Crystal & Space group & System & Functional & Remark & Result & measured \\
\hline
PbSr$_4$O$_5$ & C2/m & at the lattice parameters of BaSr$_4$O$_5$ & r²SCAN & - & average nearest-neighbour interatomic distance 2.605 angstrom; avg. NN distance at the Pb site (6 neighbors) 2.673 angstrom & - \\
Na$_2$CdSiSe$_4$ & I$\bar{4}$2m & - & r²SCAN & - & computed direct gap E$_g$,dir 2.102 eV & - \\
AgCu$_4$CoSn$_2$ & Pmm2 & (010) in-plane biaxial strain of -2% & optPBE-vdW & - & average in-plane stress (tensile positive) -2.756 GPa & - \\
NaGaCl$_3$Br & Cc & - & optB86b-vdW & doubtful: it includes the strain energy of another functional's geometry & ΔE relative to the P1 configuration -0.976 meV per atom & - \\
CoGa$_2$Al$_6$ & P$\bar{6}$2m & - & MACE-MPA-0 (machine-learned potential) & - & bulk modulus 80 GPa & - \\
In4Al3N2As5 & R3m & - & r²SCAN & - & formation enthalpy -0.28 eV per atom & - \\
Cd$_3$Zn$_3$S$_2$Se$_4$ & Pm & - & GGA-PBEsol & - & formation enthalpy -0.62 eV per atom & - \\
Pb$_2$SnMgTe$_4$ & C2/m & - & SevenNet-l3i5 (machine-learned potential) & - & formation enthalpy -0.47 eV per atom & - \\
Fe$_2$Ru$_9$Cu & P4/mmm & - & mTASK & doubtful & magnetic moment per atom 0.06 Bohr magnetons per atom & - \\
CoCuSn & I4mm & at 8 GPa & N12 & - & magnetic moment per atom 0.20 Bohr magnetons per atom & - \\
CdInAsS & R3m & - & B1WC & - & computed direct gap E$_g$,dir 0.901 eV & - \\
GeInSbTe4 & Cm & on the lattice of GeBiSbTe4 & LDA & - & mean density of states in a window of roughly ±0.4 eV centred on E$_F$ 0.272 states/eV per atom & - \\
Y$_3$LuC$_3$ & Cc & - & HSE & - & m$_e$* 0.24 m0 & - \\
GaSb$_3$P$_3$As & Pm & - & r²SCAN & doubtful: it relaxed to a cell whose proportions differ from the given one's by over 8% & volume per atom 24.2 Å³ per atom & - \\
Cd3S2Te & Cm & Imm2 order & r²SCAN & - & volume per atom 28.4 Å³ per atom & - \\
VNb$_2$WSe$_8$ & Pmm2 & - & LDA & doubtful: it includes the strain energy of another functional's geometry & formation enthalpy -0.75 eV per atom & - \\
Mn$_2$Rh$_3$As & P$\bar{3}$m1 & - & GGA-PBEsol & - & mass density 9.988 g/cm^3; average nearest-neighbour interatomic distance 2.592 angstrom; lattice constant a 4.255 angstrom; lattice parameter c 5.233 angstrom; avg. NN distance at the As site (8 neighbors) 2.600 angstrom & - \\
LuAu$_2$ & P6/mmm & ε = +3.6% along [0001], all other strain components zero & r²SCAN & doubtful & energy relative to the unstrained structure 9.371 meV per atom & - \\
IrAgZnGa & F$\bar{4}$3m & - & r²SCAN & - & elastic modulus C$_{44}$ 76.04 GPa; ν$_H$ 0.405 & - \\
Zn$_2$SnPbW$_2$O$_{12}$ & P$\bar{3}$ & - & GGA-PBEsol & - & m$_e$* 0.97 m0 & - \\
Ru$_2$IrO$_6$ & P$\bar{3}$m1 & - & LDA & - & computed electronic band gap 0.00 eV & - \\
TaPdTe4 & Cm & -0.5% biaxial strain in the (100) plane & MGGAC & - & mean density of states in a window of roughly ±0.2 eV centred on E$_F$ 0.552 states/eV per atom & - \\
Pt$_3$Te$_2$ & R32 & - & PET-OMat-S (machine-learned potential) & - & volume per atom 21.7 Å³ per atom & - \\
Y$_8$CoAg$_2$ & C2/m & uniaxial strain ∥ [001]: +0.75% & r²SCAN & - & lattice constant a 17.40 angstrom; lattice parameter b 5.240 angstrom; lattice parameter c 6.829 angstrom; mass density 5.534 g/cm^3; average nearest-neighbour interatomic distance 2.866 angstrom; minimum first-shell coordination distance d$_{min}$ of Ag 2.877 angstrom & - \\
AsSb & C2/m & - & GGA-PBEsol & - & bulk modulus 49 GPa & - \\
MgCd$_2$Zn$_3$Te$_6$ & Cm & (010) in-plane biaxial strain of -1.5% & r²SCAN & - & lattice constant a 14.68 angstrom; lattice parameter b 4.519 angstrom; lattice parameter c 12.44 angstrom; mass density 5.399 g/cm^3; average nearest-neighbour interatomic distance 2.673 angstrom; minimum first-shell coordination distance d$_{min}$ of Mg 2.727 angstrom & - \\
Sn3Si2GeN8 & Cm & at 5 GPa & r²SCAN & without LO-TO splitting & maximum zone-center phonon frequency (no LO-TO splitting) 916 1/cm & - \\
ordered Mg$_{0.5}$Hg$_{0.5}$Te & Aem2 & - & TASK & - & harmonic mean of the directional hole effective masses 0.336 m0 & - \\
CsKAu$_2$Cl$_8$ & C2 & +1.5% [010]/[001] shear strain & PET-MAD-S 1.6+D3(BJ) (machine-learned potential) & - & energy relative to the unstrained structure 0.244 meV per atom; τ 0.175 GPa & - \\
Nb$_4$O$_5$ & I4/m & - & r²SCAN & - & volume per atom 11.0 Å³ per atom & Nb4O5 (P42/nmc): volume = 11.83 Å³/atom (diffraction) \\
MgCd$_3$SeTe$_3$ & P3m1 & (0001) in-plane biaxial strain of -2.4% & GGA-PBEsol & - & strong-absorption onset (α = 10 μm⁻¹) 2.499 eV; spectral reflectance at 589 nm 26.88 %; refractive index n (λ = 589 nm) 3.110; optical constant k at λ = 589 nm 0.346; refractive index n (λ = 193 nm) 1.457; optical constant k at λ = 193 nm 2.192 & - \\
CoPt$_2$Pd$_2$ & I4/mmm & under an applied pressure of 5 GPa & LDA & - & mean density of states in a window of roughly ±0.2 eV centred on E$_F$ 1.296 states/eV per atom; spin polarization near the Fermi level -12.27 %; max. atomic spin moment m$_s$ 1.957 Bohr magnetons & - \\